Relaxed structures from a DFT study of B on O's site in SrBi2Ta2O9 (Cmc21)

They can include metastable forms and reference structures, such as a clean host or a free molecule. Learned potentials proposed many of the starting structures, and made any amorphous part.

A periodic cell (BBi16O71Sr8Ta16, charge +3), relaxed in r2SCAN with forces of up to 0.60 eV/Å left:
112
Lattice="0 0 -11.1166 0 11.1055 -5.5583 12.5713 -2.7764 0" pbc="T T T"
O 0.477 10.442 -16.223
O 1.804 8.318 -15.461
O 10.514 8.401 -15.38
O 6.291 8.365 -15.179
O 8.603 4.549 -14.168
O 12.53 3.983 -14.073
Ta 10.444 4.167 -14.013
Ta 2.139 6.951 -13.998
O 3.975 7.244 -14.036
Sr 12.477 6.783 -13.829
Bi 5.027 3.98 -13.571
Bi 7.514 6.761 -13.593
Bi 5.014 9.53 -13.609
O 2.026 5.488 -12.686
O 10.69 8.358 -12.684
O 1.728 2.725 -12.597
O 10.423 2.794 -12.633
O 10.766 5.525 -12.612
O 1.721 8.293 -12.632
O 6.333 2.721 -12.355
O 6.285 8.248 -12.382
O 6.254 5.48 -12.345
Sr 12.363 -1.136 -11.397
O 8.587 6.718 -11.377
O 3.957 9.377 -11.357
O 8.534 1.081 -11.303
O 3.945 3.826 -11.303
Ta 10.365 1.441 -11.198
O 12.496 1.546 -11.237
Ta 2.103 4.133 -11.237
Sr 12.546 4.149 -11.212
Ta 10.432 6.94 -11.216
O 12.57 7.111 -11.228
Ta 2.113 9.702 -11.227
Bi 7.411 -1.265 -10.907
Bi 5.037 7.082 -10.88
Bi 5.038 1.569 -10.771
Bi 7.517 4.307 -10.809
O 2.632 -0.011 -9.946
O 2.049 5.604 -9.923
O 10.479 8.353 -9.856
O 10.752 -0.004 -9.797
B 1.261 0.123 -9.823
O 1.711 2.815 -9.788
O 10.411 2.837 -9.842
O 10.785 5.602 -9.846
O 1.751 8.363 -9.846
O 6.231 0.048 -9.597
O 6.325 2.878 -9.575
O 6.266 5.647 -9.607
O 6.303 8.366 -9.63
Sr 12.513 1.488 -8.466
O 4.087 1.794 -8.507
O 12.529 4.003 -8.519
O 8.608 4.579 -8.469
Ta 2.098 6.915 -8.49
Sr 12.555 6.985 -8.536
O 3.929 7.29 -8.473
Ta 10.219 -1.346 -8.417
Ta 2.245 1.516 -8.351
Ta 10.453 4.236 -8.4
O 8.432 -1.158 -8.317
Bi 7.515 6.77 -8.122
Bi 5.069 9.522 -8.132
Bi 7.455 1.259 -8.009
Bi 5.037 4.038 -7.984
O 10.92 -0.05 -7.123
O 2.021 0.008 -7.134
O 1.522 2.721 -7.08
O 10.492 2.789 -7.078
O 2.013 5.502 -7.139
O 1.605 8.301 -7.07
O 10.907 5.649 -7.007
O 10.616 8.348 -7.017
O 6.201 -0.068 -6.803
O 6.295 2.712 -6.778
O 6.291 5.503 -6.798
O 6.335 8.253 -6.849
O 3.888 3.763 -5.875
O 8.615 0.992 -5.844
O 4.123 9.246 -5.839
Ta 2.32 9.531 -5.806
Ta 10.454 1.363 -5.68
O 12.537 1.593 -5.67
O 8.53 6.702 -5.664
Sr 12.536 -1.43 -5.558
Sr 12.547 4.105 -5.64
Ta 2.054 4.157 -5.644
Ta 10.309 6.972 -5.615
Bi 7.498 -1.225 -5.309
Bi 5.096 7.018 -5.304
Bi 5.017 1.527 -5.223
Bi 7.519 4.265 -5.208
O 2.084 0.046 -4.353
O 10.791 -0.006 -4.298
O 1.728 2.793 -4.283
O 10.425 2.779 -4.322
O 2.089 5.57 -4.34
O 10.886 5.629 -4.316
O 6.262 0.058 -4.038
O 6.303 2.829 -4.019
O 6.243 5.572 -4.017
O 3.961 1.762 -2.979
Ta 10.392 -1.358 -2.885
O 8.549 -1.12 -2.94
O 0.006 1.215 -2.904
Ta 2.116 1.382 -2.875
Sr 12.547 1.407 -2.886
Bi 7.525 1.205 -2.445
O 2.165 -0.133 -1.601
O 10.701 0.065 -1.555
O 6.224 -0.088 -1.272

A periodic cell (BBi16O71Sr8Ta16, charge -2, atomic moments summing to 0.6 μB), relaxed in r2SCAN:
112
Lattice="0 0 -11.1166 0 11.1055 -5.5583 12.5713 -2.7764 0" pbc="T T T"
O 10.162 8.42 -15.593
O 1.743 8.407 -15.376
O 6.302 8.411 -15.133
O 12.569 3.953 -14.082
O 8.623 4.552 -14.06
O 3.966 7.298 -14.055
Ta 10.46 4.157 -14.002
Ta 2.122 6.934 -14.001
Sr 0.008 9.61 -13.96
Bi 7.563 6.746 -13.556
Bi 5.043 4.005 -13.545
Bi 5.022 9.497 -13.535
O 10.471 2.666 -12.772
O 2.085 5.439 -12.778
O 10.337 8.142 -12.792
O 1.721 2.7 -12.596
O 10.883 5.458 -12.574
O 1.699 8.229 -12.577
O 6.327 2.732 -12.354
O 6.287 5.476 -12.346
O 6.318 8.234 -12.342
O 3.975 3.843 -11.37
O 0.018 10.01 -11.351
O 8.59 1.046 -11.342
O 12.566 1.599 -11.295
O 8.635 6.54 -11.283
O 3.949 9.279 -11.299
Sr 12.57 -1.366 -11.238
Ta 10.454 1.366 -11.2
Ta 2.111 4.143 -11.202
Sr 0.005 6.893 -11.191
Ta 10.481 6.911 -11.216
Ta 2.101 9.687 -11.214
Bi 7.56 4.342 -10.784
Bi 5.035 7.117 -10.756
Bi 7.579 -1.169 -10.7
Bi 4.958 1.601 -10.706
O 2.432 0.087 -10.033
O 10.445 2.899 -9.997
O 2.115 5.672 -10
O 10.488 8.435 -9.998
O 10.778 0.09 -9.822
O 1.8 2.865 -9.825
O 10.928 5.625 -9.814
O 1.659 8.4 -9.81
O 6.21 0.122 -9.574
O 6.327 2.914 -9.584
O 6.288 5.644 -9.572
O 6.308 8.43 -9.582
O 8.487 -0.851 -8.636
O 4.078 1.933 -8.648
O 3.931 7.315 -8.572
B 0.006 1.197 -8.529
O 8.657 4.574 -8.546
O 0.004 6.633 -8.534
Ta 10.44 -1.465 -8.428
Ta 2.139 1.31 -8.421
Sr 0.006 4.09 -8.374
Ta 10.498 4.174 -8.434
Ta 2.088 6.946 -8.434
Sr 0.008 9.752 -8.393
Bi 7.544 1.153 -8.02
Bi 5.015 3.95 -8.045
Bi 7.568 6.757 -8.001
Bi 5.045 9.556 -7.977
O 2.264 -0.192 -7.232
O 10.436 2.679 -7.192
O 2.14 5.45 -7.191
O 10.495 8.212 -7.223
O 10.626 -0.082 -6.979
O 1.963 2.692 -6.97
O 10.945 5.477 -7.048
O 1.651 8.249 -7.048
O 6.24 -0.079 -6.783
O 6.279 2.733 -6.758
O 6.297 5.48 -6.777
O 6.298 8.198 -6.821
O 8.642 6.474 -5.868
O 3.957 9.244 -5.866
O 12.566 1.556 -5.79
O 8.543 1.102 -5.653
Ta 10.408 1.358 -5.672
Ta 2.169 4.136 -5.664
Ta 10.456 6.938 -5.66
Ta 2.138 9.715 -5.658
Sr 0.002 1.459 -5.629
O 4.024 3.893 -5.593
Sr 0.006 6.888 -5.617
O 0.014 10.016 -5.648
Bi 7.521 4.301 -5.272
Bi 5.083 7.082 -5.267
Bi 7.524 -1.188 -5.199
Bi 5.035 1.597 -5.213
O 2.125 0.106 -4.437
O 10.488 2.891 -4.418
O 2.067 5.67 -4.419
O 10.848 5.632 -4.262
O 10.852 0.086 -4.238
O 1.709 2.862 -4.236
O 6.244 0.098 -4.019
O 6.314 2.856 -3.993
O 6.318 5.641 -4.017
O 8.614 -1.053 -3.012
O 0.007 1.165 -2.96
O 3.955 1.775 -2.982
Ta 10.461 -1.373 -2.895
Ta 2.111 1.407 -2.891
Sr 12.569 1.407 -2.858
Bi 7.509 1.239 -2.411
O 2.102 -0.12 -1.666
O 10.839 -0.076 -1.484
O 6.259 -0.09 -1.256

A periodic cell (BBi16O71Sr8Ta16, charge +2, atomic moments summing to 0.6 μB), relaxed in r2SCAN with forces of up to 0.36 eV/Å left:
112
Lattice="0 0 -11.1166 0 11.1055 -5.5583 12.5713 -2.7764 0" pbc="T T T"
O 1.751 8.41 -15.369
O 10.574 8.386 -15.395
O 6.304 8.413 -15.134
O 8.625 4.519 -14.063
O 0.041 6.702 -14.097
Ta 10.459 4.175 -13.98
Sr 12.549 6.902 -13.984
O 3.963 7.332 -14.044
Ta 2.108 6.974 -13.946
Bi 5.037 4.039 -13.563
Bi 7.534 6.764 -13.578
Bi 5.015 9.504 -13.526
O 2.105 5.411 -12.793
O 10.491 8.314 -12.671
O 1.735 2.679 -12.596
O 10.522 2.739 -12.638
O 10.893 5.526 -12.612
O 1.688 8.234 -12.568
O 6.35 2.724 -12.403
O 6.27 5.492 -12.338
O 6.324 8.249 -12.334
O 3.989 3.835 -11.372
O 3.957 9.338 -11.353
Sr 12.558 -1.394 -11.26
O 8.609 1.031 -11.282
O 8.632 6.595 -11.34
O 0.034 9.991 -11.317
Ta 10.435 1.37 -11.197
Ta 2.131 4.12 -11.23
Sr 12.554 4.13 -11.192
O 0.031 4.334 -11.229
Ta 10.467 6.927 -11.216
Ta 2.106 9.719 -11.219
Bi 5.143 1.587 -10.92
Bi 7.49 -1.216 -10.825
Bi 7.574 4.369 -10.771
Bi 5.054 7.097 -10.799
O 2.401 0.106 -10.164
O 2.11 5.657 -10.016
O 10.475 8.371 -9.87
O 10.872 -0.002 -9.802
O 1.87 2.785 -9.801
O 10.48 2.798 -9.85
O 10.864 5.595 -9.846
O 1.748 8.419 -9.813
O 6.256 0.111 -9.614
O 6.352 2.871 -9.598
O 6.302 5.672 -9.576
O 6.304 8.41 -9.573
Ta 2.456 1.197 -8.65
O 8.501 -1.033 -8.514
Sr 12.467 1.543 -8.466
O 12.564 3.985 -8.535
O 8.617 4.559 -8.547
Ta 2.112 6.91 -8.485
O 3.95 7.297 -8.501
Ta 10.327 -1.357 -8.414
O 4.185 1.787 -8.382
Ta 10.455 4.209 -8.42
Sr 12.558 6.943 -8.413
Bi 7.455 1.255 -8.055
B 0.228 1.527 -8.141
Bi 5.03 4.021 -8.003
Bi 7.525 6.798 -8.005
Bi 5.003 9.529 -8.014
O 2.242 -0.213 -7.363
O 1.09 2.235 -7.393
O 2.054 5.338 -7.293
O 10.486 2.787 -7.075
O 10.467 8.312 -7.069
O 10.708 0.01 -7.03
O 10.86 5.563 -7.039
O 1.678 8.175 -7.034
O 6.242 -0.055 -6.785
O 6.315 2.75 -6.78
O 6.266 5.494 -6.77
O 6.307 8.266 -6.796
O 3.769 3.61 -6.008
O 3.967 9.243 -5.853
O 0.038 4.354 -5.767
Ta 2.11 9.598 -5.755
O 8.619 6.628 -5.694
O 0.064 9.972 -5.695
O 8.544 1.115 -5.643
Ta 10.37 1.383 -5.635
Ta 2.021 4.247 -5.608
Sr 12.502 4.155 -5.622
Ta 10.449 6.938 -5.628
Sr 12.429 -1.404 -5.395
Bi 5.021 1.555 -5.266
Bi 7.497 -1.217 -5.241
Bi 7.521 4.323 -5.231
Bi 5.041 7.132 -5.227
O 2.117 0.158 -4.501
O 2.224 5.683 -4.461
O 1.694 2.839 -4.298
O 10.512 2.831 -4.321
O 10.866 5.589 -4.262
O 10.805 0.067 -4.23
O 6.247 0.082 -4.016
O 6.286 2.863 -4.038
O 6.266 5.62 -3.995
O 3.962 1.775 -2.981
O 12.566 -1.61 -2.897
O 8.571 -1.041 -2.941
Ta 2.133 1.386 -2.892
Ta 10.406 -1.373 -2.835
Sr 12.535 1.385 -2.804
Bi 7.518 1.22 -2.532
O 2.14 -0.188 -1.747
O 10.835 -0.03 -1.47
O 6.244 -0.042 -1.249

A periodic cell (BBi16O71Sr8Ta16, charge +5), relaxed in r2SCAN with forces of up to 0.67 eV/Å left:
112
Lattice="0 0 -11.1166 0 11.1055 -5.5583 12.5713 -2.7764 0" pbc="T T T"
O 10.261 8.413 -15.456
O 1.809 8.403 -15.424
O 6.371 8.356 -15.192
O 8.594 4.481 -14.086
O 4.028 7.324 -14.123
Ta 10.427 4.172 -14.026
O 0.057 6.789 -14.036
Ta 2.185 6.986 -14.006
Sr 12.512 6.702 -13.775
Bi 7.558 6.743 -13.568
Bi 5.056 9.525 -13.634
O 2.26 5.511 -12.668
O 10.659 8.359 -12.709
O 1.958 2.807 -12.573
O 10.566 2.811 -12.62
O 10.758 5.536 -12.606
O 1.808 8.306 -12.603
O 6.252 2.746 -12.424
O 6.214 5.449 -12.408
O 6.327 8.263 -12.387
Sr 12.395 -1.089 -11.56
O 8.58 6.744 -11.407
O 4.016 9.444 -11.351
O 8.468 1.276 -11.25
Ta 10.265 1.473 -11.2
Ta 1.933 4.23 -11.23
Sr 12.512 4.27 -11.201
O 0.104 4.378 -11.182
Ta 10.428 6.98 -11.241
Ta 2.159 9.726 -11.224
O 0.011 9.882 -11.242
Bi 5.179 1.375 -10.95
Bi 7.493 -1.345 -10.923
Bi 7.432 4.251 -10.922
Bi 5.043 7.146 -10.848
B 0.805 0.112 -9.866
O 2.195 0.083 -9.873
O 10.803 0.062 -9.887
O 10.503 2.876 -9.857
O 2.328 5.636 -9.939
O 10.486 8.407 -9.882
O 2.14 2.868 -9.827
O 10.785 5.649 -9.832
O 1.808 8.4 -9.844
O 6.285 0.017 -9.661
O 6.204 2.882 -9.698
O 6.262 5.63 -9.635
O 6.337 8.418 -9.647
O 0.203 0.961 -9.008
O 0.089 6.775 -8.582
Ta 10.348 -1.337 -8.487
Ta 2.147 6.962 -8.486
O 3.992 7.414 -8.468
Sr 0.025 9.827 -8.542
O 8.562 -1.013 -8.357
Sr 12.558 1.484 -8.413
Ta 10.493 4.279 -8.412
Ta 2.374 1.526 -8.312
O 8.659 4.587 -8.333
O 4.171 1.668 -8.192
Bi 5.077 9.515 -8.157
Bi 7.553 1.229 -8.052
Bi 7.568 6.738 -8.143
Bi 5.058 4.03 -8.007
O 11.005 -0.019 -7.151
O 2.039 0.022 -7.127
O 1.659 2.775 -7.092
O 10.62 2.82 -7.097
O 2.108 5.543 -7.139
O 1.683 8.358 -7.053
O 10.62 8.382 -7.074
O 11.038 5.658 -7.033
O 6.281 -0.059 -6.837
O 6.386 2.761 -6.811
O 6.291 5.517 -6.832
O 6.366 8.307 -6.837
O 8.666 1.055 -5.941
O 3.982 3.805 -5.815
O 8.597 6.624 -5.831
O 4.104 9.425 -5.759
Ta 2.295 9.62 -5.773
Ta 10.509 1.383 -5.732
O 0.045 4.391 -5.669
Ta 10.375 6.979 -5.652
Sr 0.019 1.373 -5.614
Ta 2.14 4.201 -5.649
Sr 0.024 6.924 -5.631
Bi 7.556 -1.24 -5.361
Bi 7.579 4.286 -5.368
Bi 5.059 1.5 -5.35
Bi 5.102 7.059 -5.3
O 0.183 10.371 -5.21
O 10.802 0.025 -4.34
O 2.074 0.065 -4.331
O 1.798 2.838 -4.281
O 10.493 2.783 -4.324
O 2.157 5.618 -4.343
O 10.854 5.622 -4.3
O 6.324 0.084 -4.095
O 6.359 2.828 -4.1
O 6.261 5.538 -4.082
O 4.03 1.708 -3.061
Sr 12.539 1.447 -3.007
Ta 10.398 -1.318 -2.927
O 8.561 -1.025 -2.936
O 0.029 1.351 -2.902
Ta 2.192 1.425 -2.913
Bi 5.106 4.013 -2.747
Bi 7.544 1.22 -2.584
O 10.702 0.147 -1.559
O 2.102 -0.02 -1.54
O 6.287 -0.018 -1.271

A periodic cell (BBi16O71Sr8Ta16, charge +4, atomic moments summing to 0.6 μB), relaxed in r2SCAN with forces of up to 0.73 eV/Å left:
112
Lattice="0 0 -11.1166 0 11.1055 -5.5583 12.5713 -2.7764 0" pbc="T T T"
O 0.521 10.507 -16.172
O 1.8 8.348 -15.459
O 10.564 8.394 -15.373
O 6.295 8.357 -15.194
O 12.528 3.99 -14.084
O 8.598 4.54 -14.146
Ta 10.438 4.163 -14.012
Ta 2.127 6.967 -13.992
O 3.959 7.265 -14.022
Sr 12.445 6.783 -13.835
Bi 5.033 3.987 -13.592
Bi 7.51 6.753 -13.591
Bi 5.021 9.533 -13.616
O 10.669 8.352 -12.682
O 1.716 2.711 -12.597
O 10.46 2.788 -12.63
O 2.024 5.496 -12.649
O 10.76 5.521 -12.612
O 1.682 8.3 -12.633
O 6.331 2.707 -12.372
O 6.284 8.254 -12.386
O 6.242 5.477 -12.343
Sr 12.333 -1.143 -11.429
O 8.571 6.687 -11.363
O 3.923 9.426 -11.419
O 8.525 1.101 -11.302
O 3.923 3.803 -11.298
Ta 2.087 4.121 -11.259
Ta 10.351 1.433 -11.197
O 12.511 1.506 -11.212
Sr 12.518 4.133 -11.213
Ta 10.418 6.935 -11.215
O 12.546 7.109 -11.214
Ta 2.078 9.694 -11.231
Bi 7.402 -1.268 -10.912
Bi 5.106 1.571 -10.868
Bi 5.046 7.072 -10.893
Bi 7.537 4.329 -10.786
O 2.734 0.013 -9.905
B 1.406 0.105 -9.887
O 2.036 5.519 -9.864
O 1.759 8.347 -9.867
O 10.452 8.344 -9.852
O 10.737 -0.017 -9.804
O 1.688 2.666 -9.783
O 10.425 2.83 -9.843
O 10.777 5.594 -9.848
O 6.236 0.063 -9.615
O 6.313 2.882 -9.574
O 6.264 5.66 -9.602
O 6.303 8.368 -9.646
Sr 12.51 1.485 -8.469
O 12.529 4.011 -8.522
O 8.598 4.565 -8.503
Ta 2.093 6.89 -8.496
Sr 12.533 6.977 -8.545
O 3.918 7.289 -8.491
Ta 10.201 -1.349 -8.416
Ta 10.444 4.231 -8.404
O 8.415 -1.165 -8.327
Ta 2.347 1.566 -8.278
O 4.142 1.8 -8.25
Bi 5.072 9.529 -8.166
Bi 7.518 6.811 -8.143
Bi 7.455 1.273 -8.028
Bi 5.085 4.08 -7.975
O 1.867 0.013 -7.21
O 10.935 -0.064 -7.134
O 1.579 2.758 -7.052
O 10.496 2.783 -7.083
O 2.012 5.529 -7.099
O 1.598 8.293 -7.079
O 10.875 5.648 -7.005
O 10.611 8.344 -7.011
O 6.335 8.268 -6.873
O 6.207 -0.053 -6.809
O 6.336 2.747 -6.76
O 6.322 5.527 -6.795
O 8.622 0.98 -5.857
O 4.129 9.231 -5.868
O 3.913 3.813 -5.827
Ta 2.339 9.496 -5.842
Ta 10.456 1.361 -5.683
O 12.536 1.584 -5.656
Sr 12.531 -1.422 -5.553
Sr 12.531 4.095 -5.644
Ta 2.078 4.181 -5.612
O 8.499 6.738 -5.638
Ta 10.278 6.972 -5.614
Bi 7.504 -1.218 -5.342
Bi 5.115 7.006 -5.315
Bi 5.037 1.536 -5.243
Bi 7.537 4.256 -5.205
O 2.071 0.055 -4.375
O 10.775 -0.015 -4.3
O 1.735 2.803 -4.268
O 10.415 2.773 -4.323
O 2.079 5.584 -4.307
O 10.871 5.627 -4.323
O 6.269 0.054 -4.05
O 6.318 2.824 -4.011
O 6.241 5.559 -4.013
O 3.957 1.745 -2.975
O 12.566 -1.57 -2.909
Ta 10.376 -1.362 -2.893
O 8.533 -1.125 -2.925
Ta 2.115 1.378 -2.884
Sr 12.526 1.405 -2.895
Bi 7.539 1.198 -2.482
O 2.149 -0.134 -1.582
O 10.685 0.066 -1.562
O 6.212 -0.062 -1.278

A periodic cell (BBi36O161Sr18Ta36, charge -3), relaxed in r2SCAN:
252
Lattice="12.5713 8.3291 0 12.5713 -8.3291 0 0 0 -16.6749" pbc="T T T"
Bi 7.539 -1.303 -16.413
Bi 7.491 4.318 -16.442
Bi 17.61 -1.225 -16.32
Bi 20.126 1.561 -16.271
Bi 17.562 4.342 -16.337
Bi 4.802 1.533 -16.236
O 10.516 -2.703 -15.53
O 14.7 -2.678 -15.532
O 2.125 0.097 -15.524
O 22.968 0.08 -15.536
O 10.406 2.848 -15.496
O 14.643 2.87 -15.539
O 10.836 -5.483 -15.409
O 14.404 -5.499 -15.368
O 10.848 0.051 -15.396
O 14.245 0.071 -15.399
O 10.805 5.609 -15.405
O 14.241 5.624 -15.397
O 6.192 -0.076 -15.333
O 6.222 2.994 -15.292
O 6.32 -2.77 -15.15
O 18.936 -2.575 -15.209
O 18.839 0.136 -15.132
O 18.817 2.871 -15.13
O 8.578 -1.165 -14.188
O 21.169 1.774 -14.18
O 12.467 -7.16 -14.12
O 12.583 -1.629 -14.06
O 16.498 -0.939 -14.113
O 12.532 3.922 -14.099
O 16.477 4.524 -14.133
Ta 10.48 -6.932 -14.009
Sr 12.58 -4.184 -14.001
Ta 10.401 -1.378 -14.023
Ta 14.655 -1.368 -14.01
Ta 2.307 1.388 -13.978
Sr 12.526 1.396 -13.966
Ta 10.415 4.182 -13.998
Ta 14.63 4.181 -14.015
O 8.589 4.592 -13.991
Sr 12.551 6.981 -14
B 4.422 1.51 -13.82
Bi 6.968 1.339 -13.71
Bi 7.485 -4.269 -13.62
Bi 20.108 -1.561 -13.583
Bi 17.555 1.253 -13.561
Bi 17.341 -4.458 -13.49
Bi 4.961 -1.493 -13.516
O 14.718 -2.867 -12.756
O 14.642 2.695 -12.758
O 10.452 -2.852 -12.734
O 1.957 -0.102 -12.749
O 23.008 -0.075 -12.736
O 10.435 2.725 -12.696
O 10.819 -5.594 -12.609
O 14.302 -5.616 -12.626
O 14.258 -0.058 -12.609
O 10.78 -0.047 -12.613
O 10.869 5.518 -12.614
O 14.219 5.487 -12.618
O 6.286 -2.876 -12.358
O 18.856 -0.009 -12.368
O 18.822 2.73 -12.359
O 18.86 -2.693 -12.245
O 6.216 -0.177 -12.21
O 6.319 2.944 -12.162
O 3.905 -1.764 -11.412
O 16.5 1.056 -11.369
Sr 12.575 -6.953 -11.254
O 8.598 -4.519 -11.259
O 16.484 -4.536 -11.272
O 12.578 -3.913 -11.335
O 21.181 -1.688 -11.279
O 12.562 1.618 -11.3
O 12.554 7.178 -11.251
Ta 10.427 -4.17 -11.235
Ta 14.614 -4.165 -11.225
Sr 12.537 -1.374 -11.22
Ta 23.017 -1.396 -11.228
Ta 10.384 1.373 -11.223
Ta 14.648 1.384 -11.237
Sr 12.532 4.139 -11.201
Ta 14.624 6.933 -11.244
O 8.579 1.005 -11.091
Bi 17.661 -1.238 -10.855
Bi 7.551 -1.192 -10.788
Bi 4.999 1.594 -10.768
Bi 20.084 1.571 -10.821
Bi 17.611 4.333 -10.814
Bi 7.497 4.351 -10.845
O 10.478 -2.69 -9.958
O 14.665 -2.684 -9.959
O 2.134 0.088 -9.976
O 23.044 0.099 -9.966
O 14.666 2.868 -9.969
O 10.458 2.858 -9.93
O 10.901 -5.484 -9.845
O 14.234 -5.493 -9.836
O 10.892 0.055 -9.833
O 14.281 0.062 -9.832
O 10.83 5.604 -9.825
O 14.265 5.613 -9.839
O 6.279 -2.681 -9.586
O 18.883 0.082 -9.597
O 18.828 2.866 -9.594
O 18.8 -2.715 -9.535
O 6.257 0.067 -9.521
O 6.333 2.858 -9.506
O 3.934 1.789 -8.569
O 21.2 1.792 -8.566
O 16.513 4.551 -8.554
O 12.581 -7.195 -8.523
Ta 10.468 -6.916 -8.473
Ta 14.658 -6.928 -8.461
O 12.573 -1.626 -8.505
Ta 10.471 -1.361 -8.456
Ta 14.678 -1.362 -8.451
O 8.63 -1.001 -8.517
O 16.517 -0.991 -8.473
O 12.572 3.937 -8.51
Ta 14.673 4.183 -8.46
Sr 12.565 -4.136 -8.422
Sr 12.56 1.413 -8.441
Ta 10.447 4.182 -8.44
O 8.619 4.566 -8.394
Sr 12.559 6.945 -8.436
Bi 7.522 1.235 -8.056
Bi 7.521 -4.351 -8.017
Bi 17.611 -4.32 -8.02
Bi 5.048 -1.553 -8.026
Bi 20.118 -1.593 -8.003
Bi 17.593 1.168 -8.009
O 10.461 -2.854 -7.185
O 14.683 -2.854 -7.186
O 2.128 -0.077 -7.188
O 23.026 -0.068 -7.195
O 10.469 2.7 -7.161
O 14.685 2.699 -7.192
O 10.887 -5.604 -7.069
O 14.273 -5.607 -7.06
O 10.88 -0.047 -7.052
O 14.245 -0.046 -7.058
O 10.903 5.512 -7.053
O 14.272 5.505 -7.058
O 6.296 -2.861 -6.81
O 18.83 -2.862 -6.783
O 6.261 -0.067 -6.805
O 18.873 -0.098 -6.795
O 6.301 2.698 -6.798
O 18.839 2.676 -6.811
O 8.625 -4.552 -5.791
O 16.52 -4.54 -5.773
O 12.576 -3.921 -5.755
O 21.196 -1.76 -5.801
O 16.511 1 -5.8
Sr 12.573 -6.941 -5.656
Ta 10.47 -4.173 -5.688
Ta 14.681 -4.17 -5.682
O 3.947 -1.774 -5.744
Sr 12.575 -1.398 -5.66
O 8.627 0.989 -5.737
Ta 10.464 1.376 -5.673
Ta 14.664 1.383 -5.681
O 12.575 1.644 -5.738
Sr 12.567 4.157 -5.658
Ta 10.47 6.937 -5.688
Ta 14.674 6.931 -5.679
O 12.573 7.206 -5.748
Bi 5.034 1.554 -5.266
Bi 7.553 -1.183 -5.245
Bi 17.595 -1.204 -5.216
Bi 20.098 1.575 -5.226
Bi 7.526 4.335 -5.239
Bi 17.588 4.364 -5.221
O 10.481 -2.703 -4.413
O 14.691 -2.686 -4.412
O 2.115 0.086 -4.41
O 23.025 0.091 -4.416
O 10.449 2.855 -4.392
O 14.68 2.867 -4.418
O 10.879 -5.489 -4.29
O 14.271 -5.485 -4.281
O 10.899 0.058 -4.281
O 14.27 0.067 -4.281
O 10.869 5.621 -4.287
O 14.252 5.618 -4.282
O 6.259 0.093 -4.06
O 6.294 2.856 -4.071
O 6.297 -2.672 -4.024
O 18.834 -2.688 -4.032
O 18.852 0.111 -4.024
O 18.841 2.886 -4.032
O 8.641 -1.049 -3.065
O 12.575 -7.167 -2.995
O 12.582 -1.631 -2.988
O 16.513 -0.994 -3.001
O 3.949 1.769 -3.026
O 21.198 1.78 -3.01
O 12.562 3.926 -2.986
O 16.507 4.523 -3.034
O 8.622 4.574 -2.998
Ta 10.476 -6.919 -2.906
Ta 14.675 -6.922 -2.904
Sr 12.577 -4.152 -2.876
Ta 10.48 -1.372 -2.908
Ta 14.666 -1.37 -2.898
Sr 12.563 1.409 -2.873
Ta 10.462 4.191 -2.9
Ta 14.662 4.184 -2.901
Sr 12.568 6.967 -2.873
Bi 17.608 -4.363 -2.469
Bi 5.054 -1.517 -2.489
Bi 7.515 -4.345 -2.438
Bi 20.101 -1.536 -2.449
Bi 7.56 1.248 -2.448
Bi 17.582 1.224 -2.409
O 10.504 -2.848 -1.627
O 14.669 -2.85 -1.633
O 2.096 -0.077 -1.631
O 23.067 -0.066 -1.647
O 10.448 2.721 -1.61
O 14.65 2.7 -1.64
O 10.881 -5.599 -1.507
O 14.276 -5.614 -1.499
O 10.865 -0.052 -1.508
O 14.248 -0.053 -1.501
O 10.888 5.507 -1.51
O 14.258 5.501 -1.502
O 6.366 -0.17 -1.373
O 6.258 -2.876 -1.251
O 18.814 -2.841 -1.254
O 6.404 2.773 -1.333
O 18.844 -0.096 -1.243
O 18.83 2.693 -1.241
O 16.526 -4.52 -0.282
O 21.189 -1.69 -0.336
O 8.61 1.006 -0.272
O 8.613 -4.505 -0.227
O 12.601 -3.958 -0.159
O 3.935 -1.775 -0.207
O 16.495 1.052 -0.246
O 12.54 1.641 -0.192
O 12.559 7.201 -0.168
Ta 10.462 -4.179 -0.121
Ta 14.68 -4.171 -0.116
Sr 12.555 -1.408 -0.081
Ta 23.029 -1.385 -0.129
Ta 10.443 1.38 -0.113
Ta 14.645 1.383 -0.118
Sr 12.542 4.162 -0.084
Ta 14.669 6.937 -0.115
Sr 12.596 -6.933 -0.044
